Computed values

CsCl-type nickel monoaluminide by GGA-PBE → density of states within about 0.2 eV of the Fermi level 0.427 states/eV per atom, mean Fermi velocity 7.210 10⁵ m/s, shear modulus (Hill average) 71.04 GPa, Young's modulus (Hill average) 185.8 GPa, elastic constant C11 204.9 GPa, elastic constant C12 138.8 GPa [expt.: shear modulus = 76 GPa, Young's modulus = 206 GPa (B2), C11 = 212 GPa, C12 = 137 GPa]
CoCu2In (P2/m), on the lattice of CoCu2Al by GGA-PBE → density of states within about 0.2 eV of the Fermi level 0.562 states/eV per atom, mean Fermi velocity 3.977 10⁵ m/s, largest spin moment on one atom 0.000 μB
Cs₂TaNbO₆ (Pmm2) by WC (remark: doubtful) → hole mass (harmonic mean over directions) 1.562 m_e
In₃AlPAs₃ (P3m1) by PBE+D3 → lowest optical phonon at the zone centre (negative if imaginary) 33.90 cm⁻¹
spinel zinc gallate (Fd-3m) by SevenNet-l3i5 (machine-learned potential) → longitudinal speed of sound in a polycrystal 6.682 km/s, transverse speed of sound in a polycrystal 3.471 km/s, elastic Debye temperature 523.1 K
SrFeCO₂ (P4/mmm), -3% [001] uniaxial strain by GGA-PBEsol → volume 11 Å³ per atom
Ni2Cu3Al (Pm), +1.2% biaxial strain in the (001) plane by EAM (force field) → energy relative to the unstrained cell 2.008 meV/atom, mean in-plane stress, positive in tension 2.097 GPa
SrNi₄As₆ (C2/c) by GGA-PBE → net moment 0.0 μB per atom
ZrIn (Pm-3m) by GGA-PBE → computed band gap 0.0 eV
In₃PSb₂ (P3m1) by PET-OMat-S (machine-learned potential) → bulk modulus 41 GPa
LiCuS (F-43m) by PBEsol+U (remark: without LO-TO splitting) → top optical phonon 376 cm⁻¹
Sr2BiNbO6 (Amm2) by r²SCAN → mean electron mass 0.84 electron masses